Calculated properties

Calculations on Ag2CdVTe4 in I-42m (-0.5% uniaxial strain along [001]) with DFT (r2SCAN) yield a mean transverse strain of 0.206 %.

With rev-vdW-DF2, we obtain for HfInTiZn in P4mm a volume of 18.5 Å³ per atom.

Calculations on fluorite-type LaH2 in Fm-3m (+3% biaxial strain in the (110) plane) with DFT-PBEsol yield a volume of 15.2 Å³ per atom. In experiments on unstrained LaH2 (Fm-3m), the volume is 15.17 Å³/atom (diffraction).

With PET-OMat-S (machine-learned potential), we obtain for Sn5SrTe6 in C2/m a lowest optical phonon at the zone centre (negative if imaginary) of -34.63 cm⁻¹.

With DFT-PBEsol, we obtain for B1 CNb (+1.8% [110]/[001] shear strain) a density of states within about 0.2 eV of the Fermi level of 0.360 states/eV per atom, a mean Fermi velocity of 8.124 10⁵ m/s, an energy relative to the unstrained cell of 1.824 meV/atom and a shear stress of 3.096 GPa.

Calculations on CCdN2 in R-3m (+2.4% [11-20]/[1-100] shear strain) with DFT (r2SCAN) yield a static permittivity of 11.1.

With hybrid DFT (HSE06), we obtain for Cl6CoSn in R-3 a calculated band gap of 3.15 eV.

With DFT (r2SCAN), we obtain for SiSr in Pnma (remark: doubtful) an electron-phonon coupling constant λ of 0.137 and an electrons' mean free path at 300 K of 14.76 nm.

Calculations on 2H-Se2W in P63/mmc (+1.5% [11-20]/[0001] shear strain) with GFN1-xTB (tight binding) (remark: doubtful: it relaxed to a cell whose proportions differ from the given one's by over 8%) yield a calculated smallest direct gap of 1.970 eV. As measured, unstrained Se2W (P63/mmc) has a smallest direct gap of 1.69 eV (0 K, reflectance of the A exciton).

With HSEsol+SOC, we obtain for Cd3GaLa4 in R-3m (constrained to the La4Zn3Ga lattice) a calculated band gap of 0.00 eV.

Calculations on Ca2CuIn4Ni in Amm2 with DFT (r2SCAN) (remark: without LO-TO splitting) yield a top optical phonon of 190 cm⁻¹.

Calculations on Pt3Zn in I4/mmm with r2SCAN+SOC yield a volume of 14.9 Å³ per atom. Measurements on Pt3Zn (Pm-3m) find a volume of 14.75 Å³/atom (diffraction).

With hybrid DFT (HSE06), we obtain for Sc5Co4Ni in P4/mmm (+0.8% uniaxial strain along [100]) (remark: doubtful: the cells may be in different spin or electronic states, so their differences needn't come from the stated change) a volume of 16.5 Å³ per atom.

Calculations on IrPtSi in P4/nmm with hybrid DFT (HSE06) (remark: without LO-TO splitting) yield a top optical phonon of 521 cm⁻¹.

Calculations on Cl6GeHg in R-3 with optB88-vdW yield an energy of formation of -0.83 eV per atom.

With evGW@r2SCAN, we obtain for Al2AsGaP2 in P3m1 a calculated band gap of 2.27 eV.